crystal & symmetry & case & functional & remark & result & measured \\
\hline
ordered Mg0.25Hg0.25Zn0.5Te0.5Se0.5 & P1 & - & hybrid DFT (HSE06) & - & shear modulus (Hill average) 20.12 GPa; Young's modulus (Hill average) 53.01 GPa; energy of mixing from MgHgZn2Te4 and MgHgZn2Se4 in the I-4 structure 10.18 meV/atom; Poisson's ratio (Hill average) 0.318; longitudinal speed of sound in a polycrystal 3.657 km/s; transverse speed of sound in a polycrystal 1.891 km/s & - \\
Hf6AlAs2 & P-62m & (10-10) surface, 18.8 Å film & DFT (r2SCAN) & - & mean distance to the nearest neighbour 2.751 Å; distance between the film's outermost nuclei 17.15 Å; shortest distance between two atoms 2.654 Å & - \\
MgGeN2 & I-42d & As substituting for N, 1 in 20 & DSH & - & calculated widest gap near the Fermi level 3.483 eV; calculated gap between filled and empty levels 3.483 eV & MgGeN2 (Pna21): band gap = 4.28 eV (film, optical transmittance) \\
ordered Ba3Al0.5In1.5O6 & Amm2 & - & DFT (PBEsol) & - & formation energy -2.42 eV per atom & - \\
ordered Zr0.75Ti0.25NiGe & P-43m & - & DFT (LDA) & - & volume 15.5 Å³ per atom & - \\
Au1 Cu1 In1 (001) surface & I4/mmm & 6.8 Å thin film & rMS-RPBEl & doubtful: it includes the strain energy of another functional's geometry & surface energy 0.67 J/m² & - \\
Pd5ZnP & P4/mmm & S substituting for P, 1 in 4 & DFT (PBEsol) & - & substitution energy 0.95 eV & - \\
ThCr2Si2-type SrCo2Si2 (100) surface & - & 3.9 Å thin film & MACE-MPA-0 (machine-learned potential) & - & surface energy 1.45 J/m² & - \\
Fe13 Ge3 & Pm-3m & arsenic replacing germanium, substituted fraction x = 1/6 & DFT (r2SCAN) & - & density of states within about 0.4 eV of the Fermi level 0.651 states/eV per atom; spin polarisation near the Fermi level -43.91 %; largest spin moment on one atom 2.891 μB & - \\
Ba2 Ga3 Si1 & P-6m2 & - & SevenNet-l3i5 (machine-learned potential) & - & lowest optical phonon at the zone centre (negative if imaginary) -40.12 cm⁻¹ & - \\
BaCaRu2O8 & R-3 & neutral O vacancy (3-fold site), 36-atom cell, from the pure elements & hybrid DFT (HSE06) & doubtful: it includes the strain energy of another functional's geometry & formation energy 1.64 eV & - \\
Ni3 Si2 Y1 & P63/mmc & lanthanum replacing yttrium, 16.7% La substitution & DFT (PBEsol) & doubtful: differences from other cells or methods may come from unequal k-meshes, smearings or other settings & density of states within about 0.4 eV of the Fermi level 0.597 states/eV per atom & - \\
H-type La2Si2O7 & P-1 & Y substituting for La (site 1 of 4), 1 in 8 & hybrid DFT (HSE06) & - & substitution energy 0.38 eV & - \\
ordered Hf0.25Zr0.75Se3 & Cm & - & rVV10 & - & energy of mixing from HfSe3 and ZrSe3 in the P21/m structure -0.015 meV/atom & - \\
LaCuSe2 & P21/c & Cl substituting for Se (3-fold site), 1 in 16 & DFT (r2SCAN) & - & lattice constant a 6.755 Å; lattice constant b 7.650 Å; lattice constant c 7.382 Å; mean distance from the doped site to its 3 nearest neighbours 2.823 Å; change in volume per atom 1.410 % & - \\
As1 Co1 O4 & Imma & - & DFT (LDA) & doubtful & hole mass (harmonic mean over directions) 4.004 m_e & - \\